DFT results

KNiCl3 (Imma) by r2SCAN+U → calculated Eg 2.61 eV
KP (P212121) by r2SCAN → calculated Eg 1.36 eV
LaPO4 (I-42m, no. 121) by HSE06 → calculated Eg 6.80 eV; vs measured: LaPO4 (P21/c): optical gap 8.0 eV (host exciton creation energy near 10 K)
CsSrFe4As4 (P4/mmm) by HSE06 → calculated Eg 0.00 eV; vs measured: band gap 0 eV (1144, a metal, no gap)
raspite-type PbWO4 by an optimally tuned hybrid with spin-orbit coupling → calculated Eg 4.23 eV; vs measured: optical gap 3.75 eV (6 K, exciton band from reflectance with Kramers-Kronig analysis)
Li2MgSi (P63mc, no. 186) by HSE06 → calculated Eg 0.00 eV
Tl2IBr (P4/mmm, no. 123) by HSE06 → calculated Eg 2.33 eV
BaNi4O8 (R-3m) by r2SCAN+U → calculated Eg 0.40 eV
Na2Cu2ZrS4 (C2/m, no. 12) by HSE06 → calculated Eg 0.73 eV
CsInBr3 (Fm-3m) by HSE06 → calculated Eg 1.32 eV
Rb9Mn2Se4Cl5 (I4/mmm) by r2SCAN+rVV10 → calculated Eg 2.48 eV
Bi2PdO4 (P4/ncc) by HSE06 → calculated Eg 1.43 eV